First-principles data

BaMgP2S6 (P21) | PBE | formation energy: -0.93 eV/atom
Li<sub>2</sub>O<sub>2</sub> (P-6m2) | HSE06 | calculated band gap: 3.92 eV [experiment: Li2O2 (P63/mmc): optical gap 3.0 eV (powder, 295 K, UV/Vis diffuse reflectance)]
AgIO<sub>4</sub> (I4<sub>1</sub>/a) | r2SCAN+rVV10 | volume: 13.8 Å³/atom [experiment: volume 14.51 Å³/atom (diffraction)]
Cu4Au2O7 (C2) | r2SCANh | calculated least direct gap: 2.23 eV | density: 7.93 g/cm³
Fe8Ge3O16 (P1) | r2SCAN+U | density: 5.21 g/cm³ | energy above competing phases: 30 meV/atom
MoBr<sub>3</sub> (P6<sub>3</sub>/mcm) | r2SCAN+rVV10 | largest atomic moment: 1.96 μB | magnetisation: 0.00 T | lead of parallel spins over the best other order: -156 meV per magnetic atom
Bi<sub>3</sub>SbTe<sub>3</sub> (R3m) | r2SCAN+rVV10 | magnetic moment: 0.00 μB/atom
Li<sub>2</sub>NiAlO<sub>4</sub> (Imma) | r2SCAN | volume: 8.0 Å³/atom
NiTa<sub>3</sub>S<sub>6</sub> (P6<sub>3</sub>/mcm) | r2SCAN | magnetic moment: 0.16 μB/atom
La2AlSi2 (Immm) | r2SCAN | magnetic moment: 0.00 μB/atom
CsAgCl<sub>2</sub> (Cmcm) | HSEsol | volume: 28.9 Å³/atom [experiment: volume 29.84 Å³/atom (diffraction)]
Hg<sub>3</sub>CrS<sub>2</sub>F<sub>6</sub> (P-3m1) | r2SCAN+rVV10 (remark: the magnetic order is undecided) | magnetic moment: 0.17 μB/atom
Al<sub>2</sub>(HPO<sub>4</sub>)(H<sub>2</sub>PO<sub>4</sub>)(PO<sub>4</sub>) (P1) | r2SCAN | calculated band gap: 6.30 eV
MnNbF<sub>6</sub> (Fm-3m) | r2SCAN+U | calculated least direct gap: 0.69 eV
HfNbTc<sub>2</sub> (Fm-3m) | r2SCAN | formation energy: -0.49 eV/atom
WNi4P2 (P42/mnm) | r2SCAN | density: 10.10 g/cm³ | energy above competing phases: 97 meV/atom | cohesive energy: 5.12 eV/atom | states at Fermi level: 0.36 per eV per atom
Ni<sub>3</sub>HgPbS<sub>2</sub> (R-3m) | r2SCAN | density: 8.84 g/cm³ | energy above competing phases: -15 meV/atom | cohesive energy: 3.67 eV/atom | states at Fermi level: 0.26 per eV per atom
Sr<sub>2</sub>MgReO<sub>6</sub> (I4/m) | r2SCAN | density: 6.53 g/cm³ | energy above competing phases: -39 meV/atom | cohesive energy: 5.71 eV/atom | states at Fermi level: 0.36 per eV per atom
Zr3Ge2Sb4 (P4/nmm), no spin | r2SCAN | formation energy: -0.58 eV/atom
beta-FeSO<sub>4</sub> | r2SCAN+U+rVV10 | magnetic moment: 0.00 μB/atom
MgMnS<sub>2</sub> (Pmma) | r2SCAN+rVV10 | spin polarisation of a current along its best direction: 0.0 % | largest altermagnetic splitting: 0.00 eV | mean altermagnetic splitting: 0.000 eV | lead of the best altermagnetic order over the best other: -2.6 meV per magnetic atom
LiCo<sub>2</sub>P<sub>2</sub> (I4/mmm) | r2SCAN (remark: the magnetic order is undecided) | largest atomic moment: 0.17 μB | magnetisation: 0.05 T | size of the spin polarisation at Fermi level: 23 % | lead of parallel spins over the best other order: 3 meV per magnetic atom
CrTh<sub>2</sub>VS<sub>6</sub> (P2<sub>1</sub>/m) | r2SCAN | density: 6.13 g/cm³ | cohesive energy: 5.61 eV/atom
TlAuTe3 (C2/c) | r2SCAN+rVV10 | volume: 32.1 Å³/atom